tetragonal SrTiO3 (I4/mcm)
functional: rigid-ion Morse (force field)
remark: doubtful
mean atomic volume: 12 Å^3/atom
observed: volume 11.84 Å³/atom (diffraction)

HgZnSeS (No. 160)
functional: PBEsol+D3(BJ)
mean atomic volume: 23 Å^3/atom

SnPbSi2Ge4 (No. 6)
functional: r2SCAN meta-GGA
mean atomic volume: 26 Å^3/atom

Ag2CoSn (No. 129)
functional: GGA-PBEsol
mean atomic volume: 16 Å^3/atom